First-principles data

Q: What does r²SCAN+D3(BJ) give for Th3Te3H3IBr2 in Cm, no. 8?
A: The mean bond length between the Te site and its 6 nearest neighbours is 3.144 Å.

Task: estimate the r²SCAN result for CoSi2Al6 in P-62m, no. 189.
Answer: crystal density 3.378 g cm⁻³, average nearest-neighbor distance 2.458 Å, unit-cell parameter a 6.536 Å, length of lattice vector c 3.680 Å and mean bond length between the Si site and its 9 nearest neighbours 2.681 Å

Task: estimate the PET-OMAD-S (machine-learned potential) result for delafossite LaCuO2 (+2.4% biaxial strain in (0001), no Poisson relaxation).
Answer: min. optical phonon freq. at Γ (imag. as negative) 48.39 1/cm

When unstrained ZnTe (P63mc) is measured, the volume is 27.59 Å³/atom (diffraction).
Task: estimate the MACE-MPA-0 (machine-learned potential) result for wurtzite zinc telluride ([0001] axis strained uniaxially by +1.5%).
Answer: volume per atom 30.2 A^3/atom